Computed values

ordered Sc0.5In0.5N (R-3m)
functional: PET-MAD-S 1.6 (machine-learned potential)
Voigt–Reuss–Hill shear modulus: 114.2 GPa
Hill Young's modulus EH: 286.4 GPa
elastic constant C11: 384.5 GPa
elastic constant C12: 109.3 GPa
elastic constant C13: 94.78 GPa
elastic constant C33: 375.3 GPa

La2O3 (lanthanum oxide) (P-3m1), under biaxial strain of -1.2% in the (10-10) plane
functional: r2SCAN+D4
remark: without LO-TO splitting
highest-frequency Γ mode without LO–TO splitting: 450 1/cm
experimental value: unstrained La2O3 (P-3m1): highest zone-centre phonon = 408 cm⁻¹ (single crystal, Raman spectroscopy)